Calculations on a Zr_Nb center in V2Nb2TiB6 (Cmmm, #65) (substitution level 1/8) with r²SCAN yield an average DOS within approximately ±0.4 eV of the Fermi level of 0.236 states/eV per atom.
Calculations on Sr2SnO4 (P42/ncm) with DSH yield a calculated maximum gap around the Fermi energy of 6.205 eV and a calculated energy gap between occupied and unoccupied states of 6.205 eV. In the lab, Sr2SnO4 (Cmce) shows an optical gap of 4.6 eV (roughly, at an unstated temperature, by optical absorption).